First-principles data

β-Sn by DFT (r2SCAN) => average volume per atom 27.6 Å3/atom; vs experiment: volume = 27.06 Å³/atom (298 K, diffraction)
epsilon-Bi₂O₃ by DFT (PBEsol) => average volume per atom 17.5 Å3/atom; vs experiment: volume = 17.62 Å³/atom (293 K, diffraction)
Hf₄MoN₅ in R3̄m by MACE-MPA-0 (machine-learned potential) => average volume per atom 11.5 Å3/atom
GaAlNP in R3m, at 10 GPa by DFT (r2SCAN) => average volume per atom 14.4 Å3/atom
TaWAs₂ in Pmm2 by optB88-vdW => average volume per atom 17.2 Å3/atom
HfO2 in Pca21, +2% uniaxial strain along [100] by DFT (PBE) => average volume per atom 11.4 Å3/atom; vs experiment: unstrained HfO2 (P21/c): volume = 11.53 Å³/atom (diffraction)
NiPd in R3̄m by DFT (PBEsol) => average volume per atom 12.7 Å3/atom
Au₂BiSn in P6̄m2 by DFT (PBEsol) => average volume per atom 23.9 Å3/atom
AgNO3 in R3m by DFT (PBE) => average volume per atom 13.6 Å3/atom; vs experiment: AgNO3 (Pbca): volume = 12.97 Å³/atom (diffraction)
Pt2GeSi in Pmc21, -1.5% uniaxial strain along [010] by MACE-MPA-0 (machine-learned potential) => average volume per atom 15.9 Å3/atom
HfV2O6 in C2 by DFT (PBE) => average volume per atom 20.6 Å3/atom
TiNbRu2 in P4/mmm by MACE-MPA-0 (machine-learned potential) => average volume per atom 15.3 Å3/atom
Na₂OsO₄ in P6̄2m, -1.2% biaxial strain in the (0001) plane by MACE-MPA-0 (machine-learned potential) => average volume per atom 12.3 Å3/atom
ScTaGa₂As₂ in F222 by DFT-LDA => average volume per atom 16.3 Å3/atom
Al₇P₂As₅ in R3m, -1% biaxial strain in the (0001) plane by DFT (PBE) => average volume per atom 22.4 Å3/atom
NbSTe in F4̄3m by SevenNet-0 (machine-learned potential) => average volume per atom 24.9 Å3/atom
Tl2AuInCl6 in P-3m1 by MACE-MPA-0 (machine-learned potential) => average volume per atom 32.0 Å3/atom
BiRuAl₂O₆ in R3 by DFT (PBEsol) => average volume per atom 10.4 Å3/atom
GeSb₂Se₄ in I4̄m2, at 1 GPa by DFT (PBE) => average volume per atom 26.1 Å3/atom
RuNi7Si4 in P-3m1, at 5 GPa by PET-OMAD-S (machine-learned potential) => average volume per atom 10.7 Å3/atom
ice VIII (H₂O), -0.5% biaxial strain in the (001) plane by revPBE+D3 => average volume per atom 5.6 Å3/atom; vs experiment: unstrained H2O (I41/amd): volume = 6.20 Å³/atom (diffraction)
InAlSb2 in P-4m2 by BLYP => average volume per atom 35.0 Å3/atom
Gd₂MnFeSi₂ in P4̄m2 by DFT (PBEsol) => average volume per atom 17.6 Å3/atom
InNaO in P4/mmm, +1.5% biaxial strain in the (001) plane by DFT (PBE) => average volume per atom 18.0 Å3/atom